DFT results

hexagonal tungsten carbide, (11-20)-plane biaxial strain: -1.5% by r²SCAN+SOC → atomic volume 10 Å3/atom; vs expt.: unstrained WC (P-6m2): volume 10.32 Å³/atom (diffraction)
La2Fe2CoPtB4 (C222), +0.75% uniaxial strain along [001] by DFT-r2SCAN → distance from B to its farthest first-shell neighbor 2.119 Å, mean ε_trans -0.176 %
Ti2Rh4Ni2B (I4/mmm), [110] axis strained uniaxially by -1% by DFT-HSE06 → atomic volume 12 Å3/atom
fcc gold, [110] axis strained uniaxially by -2.4% by PET-OMat-S (machine-learned potential) → atomic volume 18 Å3/atom; vs expt.: unstrained Au (Fm-3m): volume 16.96 Å³/atom (diffraction)
ordered Zn0.5Hg0.5Se (P21/m) by rev-vdW-DF2 → electron band mass 0.08 m_0
TaW5 (C2/m) by r²SCAN+D3(BJ)+SOC → E_f -0.1 eV atom⁻¹
Zr2IrCo (R-3m), under +0.75% shear between [110] and [001] by DFT-PBEsol → average nearest-neighbor distance 2.777 Å, minimum first-shell coordination distance d_min of Co 2.776 Å, distance from Co to its farthest first-shell neighbor 2.797 Å
M'-lutetium tantalate (P2/c) by DFT-r2SCAN → electron band mass 1.98 m_0
BaHfP2 (R-3m) by rev-vdW-DF2 → near-Fermi-level density of states (DOS, window half-width ≈ 0.2 eV) 0.163 states/eV per atom, ⟨vF⟩ 5.450 10⁵ m/s
Ti5VAlC3 (R3m), +1% uniaxial strain along [0001] by DFT-r2SCAN → magnetization M 0.1 μB per atom
ordered Ga0.5Al0.5As (C2/m) by PBEsol+D3(BJ) → atomic volume 23 Å3/atom
LiLuRhSb (F-43m) by BLYP → bulk modulus 88 GPa
MnSO4 (Cmcm), -2.4% biaxial strain in the (001) plane by DFT-PBEsol → atomic volume 12 Å3/atom; vs expt.: unstrained MnSO4 (Cmcm): volume 12.09 Å³/atom (diffraction)
CoNi2Cd (P4/mmm) by PET-OMat-S (machine-learned potential) (remark: without LO-TO splitting) → ω_max(Γ) 255 cm-1
HfNb6C2N5 (Imm2) by PET-MAD-S 1.6 (machine-learned potential) → E_f -1.1 eV atom⁻¹
Nb2SSe3 (P3m1) by r²SCAN-L → near-Fermi-level density of states (DOS, window half-width ≈ 0.2 eV) 0.974 states/eV per atom